Computed values

The V_Sb^{×} defect (8-fold site) in Pt4Sb4Zr3 [I-42m] (33-atom cell, from the pure elements) was studied in MACE-MPA-0 (machine-learned potential), where its formation energy E_f equals 3.43 eV.
A neutral Br-on-Ca antisite in KCaBr3 [R-3] (30-atom cell) was studied in PBEsol, where its cell spin magnetic moment equals 3 Bohr magnetons and its largest single-site spin moment (m_max) equals 0.986 Bohr magnetons.
Within HSE06, a (11-20) slab of N2SeTh2 [P-3m1] (4.0 Å film) is found to have a γ_surf of 1.07 J/m2.
A (10-10) slab of AlCu2 [P-3m1] (14.2 Å film) was studied in PET-MAD-S 1.6 (machine-learned potential) (remark: doubtful: the cells may differ in a second way, such as a distortion that only some of them made, so their differences needn't come from the stated change), where its γ_surf equals 1.62 J/m2.
The (100) surface of Co3Pt [I4/mmm] (9.0 Å film) was studied in MACE-MPA-0 (machine-learned potential), where its γ_surf equals 2.32 J/m2.
Within SevenNet-l3i5 (machine-learned potential), In2Mg [C2/c] (remark: doubtful) is found to have a G_Hill of 1.53 GPa, a VRH Young's modulus of 4.53 GPa, a ν (Hill average) of 0.478, a longitudinal sound speed in the polycrystalline material of 2.546 km s⁻¹, an isotropic aggregate VS of 0.521 km s⁻¹ and a Debye temperature (elastic) of 60.74 K.
Within EV93, a thin (10-10)-oriented layer of AlMn2O6 (about 8 Å thick (on the ordered crystal's own axes)) is found to have an electronic density of states near the Fermi level (within about 0.2 eV) of 0.307 states/eV per atom, a spin polarisation in the vicinity of the Fermi level of 100 % and a largest single-site spin moment (m_max) of 2.641 Bohr magnetons.
The V_Te^{×} defect (6-fold site) in Ba2Bi2O2Te3 [C2/m] (27-atom cell, from the pure elements) was studied in LDA (remark: doubtful: it includes the strain energy of another functional's geometry), where its formation energy E_f equals 2.02 eV.
A (010) slab of Mo3Nb2Ti [Amm2] (9.1 Å film) was studied in r2SCAN, where its electronic density of states near the Fermi level (within about 0.2 eV) equals 0.985 states/eV per atom.
Within HSE06, the (0001) surface of Pd3Se2 [R32] (10.4 Å film) is found to have a theoretical band gap of 0.00 eV.
Within vdW-DF3-opt1, a (100) slab of Br3CaCs [Cmcm] (8.6 Å film) is found to have an electron affinity (EA) of 2.60 eV.
Within HSE06+D3(BJ), NSSb [P21/c] (remark: doubtful) is found to have a CBM effective mass of 0.62 mₑ.
Within r²SCAN+SOC, AgAl4Pt3Sr2 [P-4m2] is found to have an electronic density of states near the Fermi level (within about 0.4 eV) of 0.499 states/eV per atom.
Within r2SCAN, TiV3 [Cmcm] is found to have a V/N of 14.2 A^3/atom.
Within r2SCAN, the Sb_Ta defect in trirutile-type MgO6Ta2 (1 in 8) is found to have a lattice constant a of 4.720 Å, a c-axis lattice parameter of 9.200 Å, a ⟨d⟩ from the doped site to its 6 NNs of 1.987 Å and a ΔV/V (per-atom volumes) of -0.067 %.
A (100) slab of HfNiSi3 [Cmmm] (3.9 Å film) was studied in r2SCAN, where its γ_surf equals 1.53 J/m2.
Within SevenNet-l3i5 (machine-learned potential), the V_Mo^{×} defect in MoSn5 [I4/mcm] (24-atom cell, Mo-rich) is found to have a formation energy E_f of 0.37 eV.
Within HSE06, a (101) slab of Au2In [I4/mcm] (6.8 Å film) is found to have a theoretical band gap of 0.00 eV.
Within r2SCAN, the Cl_S defect (site 3 of 3) in AlNiS7Y3 [P63] (1 in 14) is found to have a substitution energy E_sub of -0.29 eV.
A (100) slab of LaO2SbY [I4mm] (5.9 Å film) was studied in PBEsol, where its work function φ equals 3.08 eV.
Cr5Mo4 [I4/mmm] was studied in r2SCAN, where its formation energy from the elements equals 0.24 eV per atom.
A (10-10) slab of Au2CuNi3Sn6 [P-31m] (6.1 Å film) was studied in N12, where its electronic density of states near the Fermi level (within about 0.2 eV) equals 0.494 states/eV per atom.
Within HSE06+D3(BJ), the Cl_Se defect in GeSeTe3Zr [Cmc21] (1 in 6) is found to have a theoretical width of the largest electronic gap close to EF of 0.864 eV and a theoretical occupied-unoccupied gap of 0.000 eV.
ordered Hf0.25Ti0.75Si [Pmc21] was studied in r2SCAN, where its V/N equals 15.3 A^3/atom.
Within HSE06, a (11-20) slab of Cd4MgS2Te3 [R3m] (6.6 Å film) is found to have an electron affinity (EA) of 3.57 eV.
Within r2SCAN, a (001) slab of SnTi2 [Pnma] (17.1 Å film) is found to have a work function φ of 3.40 eV.
The V_Ga^{×} defect in BaGa2Ge2 [Cmcm] (30-atom cell, from the pure elements) was studied in r²SCAN+SOC (remark: doubtful: it includes the strain energy of another functional's geometry), where its formation energy E_f equals 1.73 eV.
Within HSE06, the Sc_Zr^{×} defect in ScZr4 [C2/m] (30-atom cell, Sc-rich) (remark: doubtful: it includes the strain energy of another functional's geometry) is found to have a formation energy E_f of 0.03 eV.
A sheet of ScPS4 was studied in r²SCAN+D3(BJ)-ATM, where its ionisation energy equals 6.78 eV.
hexagonal perovskite Ba5O15Ta4 was studied in MACE-MPA-0 (machine-learned potential), where its V/N equals 15.0 A^3/atom. In experiments on it, the volume is 14.23 Å³/atom (diffraction).
Within MACE-MPA-0 (machine-learned potential), Ga6NZr10 [P-31m] is found to have a formation energy from the elements of -0.73 eV per atom.
Within LDA, the V_Si^{×} defect (site 1 of 7) in ordered Ge0.125Si0.875 [C2/m] (48-atom cell) is found to have a theoretical occupied-unoccupied gap of 0.000 eV.